Calculated properties

r2SCAN+rVV10 gives Y3BiSe6 (P21/m) an average volume per atom of 26.9 Å^3/atom.

DFT (r2SCAN) predicts that Ni7SnSb2 (I4/mmm) has an average volume per atom of 14.4 Å^3/atom.

DFT (r2SCAN) gives Ba3Pb5 (Cmcm) an average volume per atom of 37.4 Å^3/atom. Experiment gives it a volume of 35.91 Å³/atom (diffraction).

DFT (r2SCAN) gives Cu5Ga (R32) an average volume per atom of 11.9 Å^3/atom.

DFT (r2SCAN) predicts that Mg2ZnAl2 (P4/mbm) has an average volume per atom of 19.1 Å^3/atom.

DFT (r2SCAN) predicts that BaAl2H8 (R-3m) has an average volume per atom of 13.2 Å^3/atom.

DFT (r2SCAN) gives Ba3Sr3Ag2Au (P-62m) an average volume per atom of 39.2 Å^3/atom.

r2SCAN+rVV10 predicts that Y3BBi (Pm-3m) has an average volume per atom of 25.3 Å^3/atom.

r2SCAN+rVV10 predicts that Cs2KGaI4 (P2/m) has an average volume per atom of 46.9 Å^3/atom.

DFT (r2SCAN) predicts that Ca2In8Bi (P4/mmm) has an average volume per atom of 27.7 Å^3/atom.

DFT (r2SCAN) predicts that Y3Rh2Ge2 (Pbcm) has an average volume per atom of 20.6 Å^3/atom.

r2SCAN+rVV10 gives C8H14ClNO (P21) an average volume per atom of 8.9 Å^3/atom.

DFT (r2SCAN) gives Ti2MoNi (P4/mmm) an average volume per atom of 14.5 Å^3/atom.

r2SCAN+rVV10 gives K2TlCdCl5 (Immm) an average volume per atom of 29.8 Å^3/atom.

r2SCAN+rVV10 gives RbSnPS4 (P21/m) an average volume per atom of 25.6 Å^3/atom.

DFT (r2SCAN) predicts that PbHg2CdF8 (I-4m2) has an average volume per atom of 14.6 Å^3/atom.